Simulation summary

When cubic Cs2NaI (Fm-3m) is calculated with r2SCAN+rVV10, the formation energy from the elements is -0.74 eV/atom.

When spinel CuCr2Se4 is calculated with r2SCAN, the V/N is 19.9 Å³ per atom. In experiments on it, the volume is 19.72 Å³/atom (293 K, diffraction).

When rhombohedral Hg3AlO2F6 (R-3m) is calculated with r2SCAN+rVV10, the formation energy from the elements is -2.00 eV/atom.

We ran r2SCAN on MnCrMoO6 (C2/m) and found that its V/N is 10.0 Å³ per atom.